Computed values

Rb2PdH2 in I4/mmm by DFT (r2SCAN) -> lattice constant a 4.305 Å, lattice constant c 12.77 Å, density 3.921 g/cm³, mean distance to the nearest neighbour 2.201 Å, shortest distance between two atoms 1.692 Å
Pd5Sn in R32 by DFT (r2SCAN) -> lattice constant a 4.836 Å, lattice constant c 13.89 Å
Y2TaPt9 in P4/mmm by DFT-PBEsol -> lattice constant a 4.025 Å, lattice constant c 12.08 Å
TaNbN in Cm by DFT (r2SCAN) -> lattice constant a 5.299 Å, lattice constant b 9.180 Å, lattice constant c 4.957 Å, density 11.89 g/cm³, mean distance to the nearest neighbour 2.152 Å, β of the conventional cell 90.01 °
LiZrRhSn in F-43m by DFT (r2SCAN) -> lattice constant a 6.442 Å, density 7.945 g/cm³, mean distance to the nearest neighbour 2.790 Å, shortest distance between two atoms 2.790 Å
Pb4CdSe2Te3 in Cm by DFT (r2SCAN) -> lattice constant a 14.79 Å, lattice constant b 4.452 Å, lattice constant c 10.92 Å, density 7.859 g/cm³, mean distance to the nearest neighbour 3.059 Å, β of the conventional cell 119.4 °
In3Al3PAs5 in P1, point defect N_P, 1 in 4 by DFT (r2SCAN) -> lattice constant a 4.114 Å, lattice constant b 8.181 Å, lattice constant c 9.197 Å, mean distance from the doped site to its 4 nearest neighbours 2.141 Å, change in volume per atom -2.302 %
La2MnNiO6 in P2_1/c by hybrid DFT (HSE06) -> lattice constant a 5.484 Å, lattice constant b 5.466 Å, lattice constant c 9.459 Å, density 6.990 g/cm³, mean distance to the nearest neighbour 2.011 Å, β of the conventional cell 125.2 ° [expt.: a = 5.464, b = 5.512 Å (powder X-ray diffraction, on the paper's own axes)]
Sc2AuGa3 in P3m1 by DFT (r2SCAN) -> lattice constant a 4.324 Å, lattice constant c 6.775 Å
Fr2TlAlF6 in Fm-3m, Ge substituting for Al, 25% Ge by DFT (r2SCAN) -> lattice constant a 9.202 Å, mean distance from the doped site to its 6 nearest neighbours 1.964 Å, change in volume per atom 2.251 %
Ti2NbCo2Al3 in Pmm2 by DFT (r2SCAN) -> lattice constant a 4.074 Å, lattice constant b 4.085 Å, lattice constant c 7.020 Å
Zr5Te4 in I4/m, Sb substituting for Zr (12-fold site), 1 in 15 by DFT (r2SCAN) -> lattice constant a 10.99 Å, lattice constant c 3.773 Å, mean distance from the doped site to its 12 nearest neighbours 3.199 Å, change in volume per atom -0.483 %
BaLaNO in Pca21 by hybrid DFT (HSE06) -> lattice constant a 7.345 Å, lattice constant b 8.533 Å, lattice constant c 6.016 Å, density 5.395 g/cm³, mean distance to the nearest neighbour 2.445 Å, shortest distance between two atoms 2.388 Å
ScMn3Ni8 in P3m1 by DFT (r2SCAN) -> lattice constant a 4.720 Å, lattice constant c 7.692 Å
BaY2S3 in P-3m1 by DFT (r2SCAN) -> lattice constant a 4.033 Å, lattice constant c 10.31 Å
Pb3Cd4S5Se2 in P1, Al substituting for Pb (site 3 of 3), 1 in 6 by DFT-PBEsol -> lattice constant a 3.994 Å, lattice constant b 6.947 Å, lattice constant c 11.92 Å, change in volume per atom -1.135 %
SrPdP in I4_1md, point defect Cl_P, 1 in 10 by DFT (r2SCAN) -> lattice constant a 4.256 Å, lattice constant c 14.61 Å, mean distance from the doped site to its 3 nearest neighbours 2.836 Å, change in volume per atom 1.744 %
Ta2AlC MAX phase in P63/mmc, Mo substituting for Ta, 1 in 16 by DFT (r2SCAN) -> lattice constant a 3.076 Å, lattice constant c 13.89 Å, mean distance from the doped site to its 3 nearest neighbours 2.171 Å, change in volume per atom -0.406 %
Pt2AuZn7 in P3m1, point defect Ni_Pt (8-fold site), 1 in 6 by DFT (r2SCAN) -> lattice constant a 4.273 Å, lattice constant c 10.14 Å, mean distance from the doped site to its 8 nearest neighbours 2.468 Å, change in volume per atom -1.341 %
PtAgCuAl3 in Pmm2 by DFT (r2SCAN) -> lattice constant a 4.156 Å, lattice constant b 4.167 Å, lattice constant c 5.927 Å
Al3N2As in P6_3mc, point defect Zn_Al (next to 4 N), 1 in 24 by DFT (r2SCAN) -> lattice constant a 3.361 Å, lattice constant c 16.92 Å, mean distance from the doped site to its 4 nearest neighbours 2.101 Å, change in volume per atom -0.198 %
Mn2Fe3Co2, (110) film, about 11 Å thick (on the ordered crystal's own axes) by DFT-PBEsol -> lattice constant a 2.409 Å, lattice constant b 8.293 Å, mean distance to the nearest neighbour 2.343 Å, height between the outermost atoms 10.60 Å
Ta2Mo in P-3m1 by DFT (r2SCAN) -> lattice constant a 4.614 Å, lattice constant c 5.566 Å
TaRu3B in Pm-3m, point defect W_Ta, 1 in 8 by DFT (r2SCAN) -> lattice constant a 4.039 Å, mean distance from the doped site to its 12 nearest neighbours 2.820 Å, change in volume per atom -0.243 %